## Pd3NbMg2 (space group No. 123), (1 1 0) surface, 6.2 Å thick
r²SCAN results
calculated band gap: 0.0 eV

## HgYCsSe3 (space group No. 63), (1 1 0) surface, 4.1 Å thick
HSE results
calculated band gap: 2.7 eV
experiment: bulk HgYCsSe3 (orthorhombic, Cmcm): band gap 2.54 eV (single crystal, (001) face, measured on (001) crystal face)

## SnHgS (space group No. 156)
HSE12 results
calculated band gap: 0.5 eV

## Pt2Co (space group No. 63)
DFT-LDA results
calculated band gap: 0.0 eV

## GaNi2Hf2 (space group No. 127), (1 0 0) surface, 10.3 Å thick
HSE results
calculated band gap: 0.0 eV

## CaBi2F8 (space group I4/mmm), (101) surface, 10.0 Å film
HSE results
calculated band gap: 5.8 eV

## Au2PdLa3Mg3 (space group No. 189), (10-10) surface, 6.7 Å thick
GGA-PBEsol results
calculated band gap: 0.0 eV

## NiMgSi (space group No. 129)
HSE results
calculated band gap: 0.0 eV

## BaPtGa3 (space group I4mm), (100) surface, 8.9 Å film
r²SCAN results
calculated band gap: 0.0 eV

## Au6RhZr2 (space group No. 12), (0 0 1) surface, 6.2 Å thick
r²SCAN results
calculated band gap: 0.0 eV

## InCuPdHf (space group No. 216), (1 1 0) surface, 6.8 Å thick
TM results
calculated band gap: 0.0 eV

## Rh5Ta4 (space group No. 139), (1 0 0) surface, 16.8 Å thick
HISS results
calculated band gap: 0.0 eV

## HfGe (space group Cmcm), (001) surface, 9.6 Å film
HSE results
calculated band gap: 0.0 eV
experiment: bulk HfGe (Pnma): band gap 0 eV (metallic, no gap)

## NiPdSb (space group No. 216), (1 1 0) surface, 10.4 Å thick
HSE results
calculated band gap: 0.0 eV

## CaBaGe (space group No. 62)
HSE results
calculated band gap: 0.7 eV

## ordered MoSe1.6Te0.4 (space group No. 8), isolated sheet, 2L
HSE results
calculated band gap: 1.7 eV

## RhFeTi4 (space group No. 123), (1 1 0) surface, 4.2 Å thick
HSE results
calculated band gap: 0.0 eV

## Ir2Ba2SO3 (space group No. 6)
HISS results
calculated band gap: 0.0 eV

## orthorhombic BeSiN2
WC results
calculated band gap: 5.5 eV

## TiGe2 (space group No. 180)
vdW-DF-cx results
calculated band gap: 0.0 eV
experiment: TiGe2 (Fddd): band gap 0 eV (metallic, no gap)

## RuNi4Al5 (space group C2/m)
HISS results
calculated band gap: 0.0 eV

## Sn4PdNi2 (space group No. 12)
HSE results
calculated band gap: 0.0 eV

## HgCuSI (space group No. 33)
HSE results
calculated band gap: 1.8 eV

## CsClF6 (space group R-3m), (11-20) surface, 14.3 Å film
SG4 results
calculated band gap: 2.9 eV